First-principles data

## Nb5TaN6 (R32)
PBE results
lattice constant a: 5.124 Å
lattice constant c: 17.30 Å
density: 9.238 g/cm³
mean distance to the nearest neighbour: 2.228 Å
shortest distance from Nb to its first shell of neighbours: 2.231 Å
longest distance from Nb to its first shell of neighbours: 2.242 Å

## SnAuNi2 (Fm-3m)
PBE results
lattice constant a: 6.203 Å
density: 12.05 g/cm³
mean distance to the nearest neighbour: 2.686 Å

## Nb2TaCaO6 (Amm2), (100) in-plane biaxial strain of -3%
PBEsol results
lattice constant a: 2.955 Å
lattice constant b: 11.34 Å
lattice constant c: 7.103 Å
density: 7.015 g/cm³
mean distance to the nearest neighbour: 2.001 Å
shortest distance from Nb to its first shell of neighbours: 1.903 Å

## cubic ZrBaO3, under 6 GPa pressure
PBE results
lattice constant a: 4.179 Å
density: 6.290 g/cm³
mean distance to the nearest neighbour: 2.263 Å
shortest distance from O to its first shell of neighbours: 2.090 Å
longest distance from O to its first shell of neighbours: 2.090 Å
change in volume: -3.618 %
expt.: ZrBaO3 (Pm-3m) at ambient pressure: density 6.26 g/cm³ (pycnometry); ZrBaO3 (cubic, Pm-3m) at ambient pressure: a = 4.191 Å

## LiCl (P63mc)
PBE results
lattice constant a: 3.923 Å
lattice constant c: 6.278 Å
density: 1.683 g/cm³
mean distance to the nearest neighbour: 2.385 Å
shortest distance from Li to its first shell of neighbours: 2.385 Å
longest distance from Li to its first shell of neighbours: 2.391 Å
expt.: LiCl (Fm-3m): density 2.068 g/cm³ (single crystal, 295 K); LiCl (P63mc): a = 3.852, c = 6.118 Å (film, 223 K, powder X-ray diffraction)

## CdSe5 (Pmn21)
PBE+D3(BJ) results
lattice constant a: 7.674 Å
lattice constant b: 7.148 Å
lattice constant c: 6.989 Å
density: 4.395 g/cm³
mean distance to the nearest neighbour: 2.422 Å

## MoW (R-3m)
PBEsol results
lattice constant a: 2.969 Å
lattice constant c: 12.49 Å
density: 14.62 g/cm³
mean distance to the nearest neighbour: 2.696 Å
shortest distance from W to its first shell of neighbours: 2.696 Å
longest distance from W to its first shell of neighbours: 2.969 Å

## Ti3Ta5C4 (P3m1), -1% biaxial strain in the (0001) plane
r2SCAN results
lattice constant a: 3.040 Å
lattice constant c: 19.87 Å
density: 11.45 g/cm³
mean distance to the nearest neighbour: 2.283 Å
shortest distance from Ta to its first shell of neighbours: 2.147 Å
longest distance from Ta to its first shell of neighbours: 3.040 Å

## Rh2Ni7Cu19 (P4mm)
PBE results
lattice constant a: 3.647 Å
lattice constant c: 24.93 Å

## Sn2Cu3Ni3 (Pm), uniaxial strain ε = -3% along [001]
PBE results
lattice constant a: 5.367 Å
lattice constant b: 4.351 Å
lattice constant c: 5.247 Å
density: 9.248 g/cm³
mean distance to the nearest neighbour: 2.554 Å
shortest distance from Sn to its first shell of neighbours: 2.622 Å

## LaSrC12 (P4/mmm)
rev-vdW-DF2 results
lattice constant a: 4.376 Å
lattice constant c: 10.55 Å
density: 3.047 g/cm³
mean distance to the nearest neighbour: 1.554 Å

## InGaAlN3 (Cc), -1.2% biaxial strain in the (100) plane
PBEsol results
lattice constant a: 9.916 Å
lattice constant b: 5.590 Å
lattice constant c: 5.209 Å
density: 5.832 g/cm³
mean distance to the nearest neighbour: 1.935 Å
shortest distance from N to its first shell of neighbours: 1.881 Å

## MoTaN2 (P-6m2)
PBE results
lattice constant a: 2.915 Å
lattice constant c: 11.38 Å
density: 12.09 g/cm³
mean distance to the nearest neighbour: 2.197 Å
shortest distance from Ta to its first shell of neighbours: 2.209 Å
longest distance from Ta to its first shell of neighbours: 2.234 Å

## CuNdLaO4 (I4mm), uniaxial strain ε = -2.4% along [110]
PBE results
lattice constant a: 3.948 Å
lattice constant c: 12.37 Å
density: 7.077 g/cm³
mean distance to the nearest neighbour: 2.180 Å
shortest distance from Cu to its first shell of neighbours: 1.974 Å
longest distance from Cu to its first shell of neighbours: 1.974 Å

## ZrMn4Al8 (I4/mmm), at 8 GPa
r2SCAN results
lattice constant a: 8.506 Å
lattice constant c: 4.768 Å
density: 5.072 g/cm³
mean distance to the nearest neighbour: 2.501 Å
shortest distance from Zr to its first shell of neighbours: 2.911 Å
longest distance from Zr to its first shell of neighbours: 3.235 Å

## SnBiSbTe4, sheet
PBEsol results
lattice constant a: 4.321 Å
mean distance to the nearest neighbour: 3.053 Å
height between the outermost atoms: 11.09 Å

## Ga2Al2N3As (Pm)
PBEsol results
lattice constant a: 5.478 Å
lattice constant b: 3.340 Å
lattice constant c: 5.844 Å
density: 4.821 g/cm³
mean distance to the nearest neighbour: 1.980 Å
β of the conventional cell: 90.03 °

## TaVO4 (P-4m2), under 4.5 GPa pressure
PBEsol results
lattice constant a: 3.412 Å
lattice constant c: 4.948 Å
density: 8.530 g/cm³
mean distance to the nearest neighbour: 1.985 Å
mean distance from the V site to its 4 nearest neighbours: 1.997 Å

## BiGaMn6 (P-6m2)
PBE results
lattice constant a: 5.421 Å
lattice constant c: 4.276 Å
density: 9.282 g/cm³
mean distance to the nearest neighbour: 2.534 Å
shortest distance from Mn to its first shell of neighbours: 2.378 Å
longest distance from Mn to its first shell of neighbours: 3.043 Å

## NbScSr4O8 (C2/m)
PBE results
lattice constant a: 13.43 Å
lattice constant b: 4.050 Å
lattice constant c: 8.124 Å
density: 4.862 g/cm³
mean distance to the nearest neighbour: 2.149 Å
β of the conventional cell: 107.7 °

## PbCdS2 (Cm)
r²SCAN+rVV10 results
lattice constant a: 11.81 Å
lattice constant b: 3.927 Å
lattice constant c: 4.087 Å
density: 6.724 g/cm³
mean distance to the nearest neighbour: 2.680 Å
β of the conventional cell: 90.03 °

## rhombohedral Al4C3 (R-3m), (0001) in-plane biaxial strain of -3%
PBE results
lattice constant a: 3.253 Å
lattice constant c: 25.35 Å
density: 3.086 g/cm³
mean distance to the nearest neighbour: 1.948 Å
shortest distance from C to its first shell of neighbours: 1.912 Å
longest distance from C to its first shell of neighbours: 2.222 Å
expt.: unstrained Al4C3 (D71, R-3m): a = 3.33, c = 24.94 Å, density 2.95 g/cm³

## TiHfZrSr3O9 (Amm2), under 3 GPa pressure
r2SCAN results
lattice constant a: 4.042 Å
lattice constant b: 5.701 Å
lattice constant c: 17.15 Å
density: 6.087 g/cm³
mean distance to the nearest neighbour: 2.125 Å
shortest distance from Sr to its first shell of neighbours: 2.656 Å

## FeCrB4 (P-6m2), uniaxial strain ε = -2% along [1-100]
PBEsol results
lattice constant a: 2.740 Å
lattice constant c: 6.936 Å
density: 5.480 g/cm³
mean distance to the nearest neighbour: 1.863 Å
shortest distance from Cr to its first shell of neighbours: 2.124 Å
longest distance from Cr to its first shell of neighbours: 2.127 Å